DFT results

formula; space group; system; measured; theory; remark; ω_max(Γ) [cm^-1]
Al3NiPt; P3m1; -; -; DFT-HSE06; without LO-TO splitting; 383
YSc₂GaC; P4/mmm, tetragonal; -; -; MACE-MPA-0 (machine-learned potential); without LO-TO splitting; 408
Sr₃FeBi₂O₉; P3̄m1, trigonal; -; -; SevenNet-0 (machine-learned potential); without LO-TO splitting; 620
B2 IrAl; -; -; -; vdW-DF-cx; without LO-TO splitting; 299
copper selenophosphate (Cu₃PSe₄); I4̄2m, tetragonal; -; -; DFT-PBEsol; without LO-TO splitting; 349
Hg₂ZnSeTe₂; P3m1, trigonal; -; -; vdW-DF; without LO-TO splitting; 168
ordered Mg₀.₅Zn₀.₅S; P4̄m2, tetragonal; -; -; DFT-HSE06; without LO-TO splitting; 349
HfZr₂Ni₄Ge₂Si₂; Immm, orthorhombic; -; -; PET-OMat-S (machine-learned potential); without LO-TO splitting; 393
SbVO₄; Cmc2₁, orthorhombic; -; -; PET-OMAD-S (machine-learned potential); without LO-TO splitting; 901
Fe13Ni; Amm2; -; -; PET-OMat-S (machine-learned potential); without LO-TO splitting; 310
WMo3; P2/m; -; -; PET-OMat-S (machine-learned potential); without LO-TO splitting; 250
RbMgCuTe₂; I4̄m2, tetragonal; -; -; DFT-PBEsol; without LO-TO splitting; 290
ScHgIn₂; P4/mmm, tetragonal; -; -; MACE-MPA-0 (machine-learned potential); without LO-TO splitting; 173
copper aluminum dioxide (CuAlO₂); C2, monoclinic; -; CuAlO2 (delafossite 3R, R-3m): highest zone-centre phonon 773 cm⁻¹ (powder, 300 K, Raman spectroscopy); MACE-MPA-0 (machine-learned potential); "doubtful; without LO-TO splitting"; 750
CrPdAu₆; C2/m, monoclinic; -; -; SevenNet-l3i5 (machine-learned potential); without LO-TO splitting; 154
Y₄O₃; I4/mmm, tetragonal; -; -; MACE-MPA-0 (machine-learned potential); without LO-TO splitting; 318
NdCuCoP₂; I4̄m2, tetragonal; -; -; PET-OMat-S (machine-learned potential); without LO-TO splitting; 323
titanium(IV) oxide (TiO₂); P6₃/mmc, hexagonal; at 8 GPa; TiO2 (rutile, P42/mnm) at ambient pressure: highest zone-centre phonon 826 cm⁻¹ (Raman); DFT-PBEsol; without LO-TO splitting; 1116
H₄Pb₂CuO₄Br₂; P4mm, tetragonal; -; -; SevenNet-l3i5 (machine-learned potential); without LO-TO splitting; 3452
Pb₄Sn₂SeTe₅; P3m1, trigonal; -; -; MACE-MPA-0 (machine-learned potential); without LO-TO splitting; 143
TaWZr2C4; R-3m; -; -; PET-MAD-S 1.6 (machine-learned potential); without LO-TO splitting; 654
AlScGe₂O₇; C2, monoclinic; -; -; DFT-PBEsol; without LO-TO splitting; 916
Zr₅Se₄; I4/m, tetragonal; -; -; SevenNet-l3i5 (machine-learned potential); without LO-TO splitting; 206
HfCo₅; Cmmm, orthorhombic; -; -; DFT-PBEsol; without LO-TO splitting; 290
CsScTe₂; P6₃/mmc, hexagonal; -; -; SevenNet-0 (machine-learned potential); without LO-TO splitting; 190
C10H6Al2F4N4; C2/m; -; -; rVV10; without LO-TO splitting; 3341
SrCuGa; P6₃/mmc, hexagonal; -; -; DFT-PBEsol; without LO-TO splitting; 182
Pb5MgSeTe5; P3m1; -; -; PET-OMAD-S (machine-learned potential); without LO-TO splitting; 200
NbVNi₄; Pmmn, orthorhombic; -; -; PET-OMat-S (machine-learned potential); without LO-TO splitting; 314
ordered In₀.₈Al₀.₂P; I4̄m2, tetragonal; -; -; PET-OMat-S (machine-learned potential); without LO-TO splitting; 401
PtPdAgGa; P4mm, tetragonal; -; -; PET-OMAD-S (machine-learned potential); without LO-TO splitting; 223
TiPd₂Co; P4/mmm, tetragonal; -; -; MACE-MPA-0 (machine-learned potential); without LO-TO splitting; 225